Computed values

formula	symmetry	case	experiment	functional	remark	result
NiTi2	Fm-3m	-	-	MACE-MPA-0 (machine-learned potential)	-	lowest optical phonon frequency at Γ (imaginary shown as negative) 173.0 cm^-1
TiSi2O6	C2	-0.75% biaxial strain in the (001) plane	-	DFT (PBE)	-	lowest optical phonon frequency at Γ (imaginary shown as negative) 75.25 cm^-1
zinc silicon nitride	R3m	biaxially strained by -3% in the (0001) plane, cell otherwise fixed	-	DFT (PBE)	-	lowest optical phonon frequency at Γ (imaginary shown as negative) 157.9 cm^-1
PbTiO3	Amm2	+0.75% biaxial strain in the (001) plane	-	SevenNet-l3i5 (machine-learned potential)	-	lowest optical phonon frequency at Γ (imaginary shown as negative) 53.41 cm^-1
wurtzite zinc telluride	-	-	-	PET-OMat-S (machine-learned potential)	-	lowest optical phonon frequency at Γ (imaginary shown as negative) 37.84 cm^-1
TiSi3O8	C2/m	on the lattice of TiGe3O8	-	DFT (PBE)	-	lowest optical phonon frequency at Γ (imaginary shown as negative) -204.0 cm^-1; average high-frequency dielectric constant 4.987
zirconium nitride	P6₃/mmc	uniaxially strained by +0.5% along [0001]	-	DFT (r2SCAN)	-	lowest optical phonon frequency at Γ (imaginary shown as negative) 172.8 cm^-1
1T-tantalum disulfide	P3̄m1	-	-	optB88-vdW	-	lowest optical phonon frequency at Γ (imaginary shown as negative) 204.3 cm^-1
TeMoO₆	P4mm	-	-	SevenNet-0 (machine-learned potential)	-	lowest optical phonon frequency at Γ (imaginary shown as negative) -116.5 cm^-1
VRbCl₃	P6₃/mmc	biaxial ε∥ = +2.25%, (0001) plane	-	DFT (r2SCAN)	-	lowest optical phonon frequency at Γ (imaginary shown as negative) 21.95 cm^-1
R8 silicon	-	biaxially strained by +1% in the (0001) plane, cell otherwise fixed	-	SevenNet-0 (machine-learned potential)	-	lowest optical phonon frequency at Γ (imaginary shown as negative) 111.2 cm^-1
cubic gallium antimonide	-	uniaxial [111] strain of +3%, laterally clamped	-	DFT-LDA	-	lowest optical phonon frequency at Γ (imaginary shown as negative) 217.5 cm^-1
KI	P63/mmc	at 2 GPa	-	MACE-MPA-0 (machine-learned potential)	-	lowest optical phonon frequency at Γ (imaginary shown as negative) 54.72 cm^-1
wurtzite magnesium oxide	-	sheared by +5.4% between the [11̄00] and [0001] axes	unstrained MgO (Fm-3m): refractive index = 1.7227 (polycrystal, at 1000 nm, 293 K); unstrained MgO (NaCl type, Fm-3m): electronic permittivity = 2.95 (infrared reflectivity oscillator fit)	r2SCAN+D4	-	lowest optical phonon frequency at Γ (imaginary shown as negative) 197.2 cm^-1; average high-frequency dielectric constant 2.822; static refractive index n(0) averaged over directions 1.680
VZn2Al	P4/mmm	-3% biaxial strain in the (100) plane, other dimensions held	-	PET-MAD-S 1.6 (machine-learned potential)	-	lowest optical phonon frequency at Γ (imaginary shown as negative) 186.9 cm^-1
Al₂Cu₂Ag	R3m	-	-	PET-OMat-S (machine-learned potential)	-	lowest optical phonon frequency at Γ (imaginary shown as negative) 64.30 cm^-1
Ga₃InTeSe₃	P3m1	uniaxially strained by +1% along [112̄0]	-	PET-OMat-S+D3(BJ) (machine-learned potential)	-	lowest optical phonon frequency at Γ (imaginary shown as negative) 16.93 cm^-1
antimony selenide	Pnma	-	-	PBE+D3(BJ)	-	lowest optical phonon frequency at Γ (imaginary shown as negative) 20.13 cm^-1
MgBaAsCl	P4/nmm	-	-	RPBE	-	lowest optical phonon frequency at Γ (imaginary shown as negative) -29.76 cm^-1
copper iron selenide	R3̄m	initial space group R3̄m	-	PET-OMat-S (machine-learned potential)	-	lowest optical phonon frequency at Γ (imaginary shown as negative) 70.46 cm^-1
Ag₃Li₃NAs	P3m1	-	-	MACE-MPA-0 (machine-learned potential)	-	lowest optical phonon frequency at Γ (imaginary shown as negative) -120.9 cm^-1
hcp Re	P63/mmc	-1.6% uniaxial strain along [1-100]	-	DFT (PBE)	doubtful	lowest optical phonon frequency at Γ (imaginary shown as negative) 88.77 cm^-1
MoVN₂	P3̄m1	biaxially strained by +3% in the (0001) plane, cell otherwise fixed	-	CHGNet 0.3.0 (machine-learned potential)	-	lowest optical phonon frequency at Γ (imaginary shown as negative) -138.4 cm^-1
WMoS2Se2	P3m1	-	-	SevenNet-l3i5+D3(BJ) (machine-learned potential)	-	lowest optical phonon frequency at Γ (imaginary shown as negative) 17.58 cm^-1
CuPt-ordered Ga₀.₅Al₀.₅As	R3m	uniaxially strained by -4.5% along [0001]	-	DFT (PBEsol)	-	lowest optical phonon frequency at Γ (imaginary shown as negative) 55.61 cm^-1
Ti₂Nb₂CN	Pm	-	-	MACE-MPA-0 (machine-learned potential)	-	lowest optical phonon frequency at Γ (imaginary shown as negative) 110.7 cm^-1
B2 CdAu	Pm3̄m	biaxial ε∥ = +2.4%, (001) plane	-	revPBE	-	lowest optical phonon frequency at Γ (imaginary shown as negative) 108.8 cm^-1
SnSrCa₂F₈	P4mm	-	-	SevenNet-0+D3(BJ) (machine-learned potential)	-	lowest optical phonon frequency at Γ (imaginary shown as negative) -115.1 cm^-1
Hf₂NbC₂N	P3m1	-	-	MACE-MPA-0 (machine-learned potential)	-	lowest optical phonon frequency at Γ (imaginary shown as negative) 96.27 cm^-1
ordered Ge₀.₂₅Si₀.₇₅	Fmm2	-	-	DFT (PBE)	-	lowest optical phonon frequency at Γ (imaginary shown as negative) 124.6 cm^-1
Sn₂Hf₄CN	P3̄m1	-	-	PET-OMat-S (machine-learned potential)	-	lowest optical phonon frequency at Γ (imaginary shown as negative) 52.64 cm^-1
ordered In₀.₅Ga₀.₅Se	R3m	uniaxially strained by +4.5% along [11̄00]	-	DFT-LDA	-	lowest optical phonon frequency at Γ (imaginary shown as negative) 46.34 cm^-1